Calculated properties

Compound, Space group, System, Functional, Remark, Result, experiment
Cd₂MgS₂Se, "Imm2, #44", -, PBE, doubtful: the cell isn't fully relaxed, hole mass (harmonic mean over directions) 0.360 m_e, -
h-BN, P63/mmc, +1% uniaxial strain along [11-20], GFN1-xTB (tight binding), -, volume 9.3 Å³/atom, unstrained BN (P63/mmc): volume = 9.04 Å³/atom (diffraction)
Al₄NiPt, "I422, #97", -, r²SCAN, -, calculated band gap 0.00 eV, -
CaNb₂O₆Pb, "P4/mmm, #123", -, PBE, doubtful: it includes the strain energy of another functional's geometry, formation energy -2.36 eV/atom, -
HNi₂, "R3̄m, #166", under uniaxial strain of -0.5% in the [0001] direction, PBE, -, "density of states within about 0.2 eV of the Fermi level 1.164 states/eV per atom; mean Fermi velocity 2.146 10⁵ m/s; spin polarisation near the Fermi level -53.18 %; largest spin moment on one atom 0.213 μB; energy relative to the unstrained cell 0.147 meV/atom; uniaxial stress, positive in tension -1.206 GPa", -
AuCl₆Li₅, "R3, #146", -, PBE, -, mean electron effective mass 0.60 m_e, -
ordered PbZr₀.₅Ti₀.₅O₃, "Amm2, #38", under uniaxial strain of -2% in the [100] direction, PBEsol, -, volume 13.5 Å³/atom, -
ZrTiNi2Si4, Pm, -, LDA, -, calculated band gap 0.00 eV, -
Cr₂KLaO₆, "P4/mmm, #123", -, WC, -, net magnetic moment 0.40 μB/atom, -
BeGeSb₂, "R3m, #160", -, LDA, -, volume 24.2 Å³/atom, -
Co₃Ir₃MoNb, "Pm, #6", -, PBE, -, mean distance from the Nb site to its 12 nearest neighbours 2.686 Å, -
ordered Mg₀.₄Zn₀.₆O, "Imm2, #44", (001) in-plane biaxial strain of -0.75%, LDA, -, mean electron effective mass 0.25 m_e, -
TaSnS3Se, P3m1, on the lattice of VSnS3Se, r2SCAN+rVV10, -, density of states within about 0.2 eV of the Fermi level 0.326 states/eV per atom, -
BaCdSn2, Amm2, -, PBE, -, density of states within about 0.2 eV of the Fermi level 0.441 states/eV per atom, -
C₃Si₂Ti, "P3m1, #156", (0001) in-plane biaxial strain of -1.5%, mBJ, -, hole mass (harmonic mean over directions) 0.769 m_e, -
GaGe, I-4m2, -, PBEsol, -, formation energy 0.10 eV/atom, -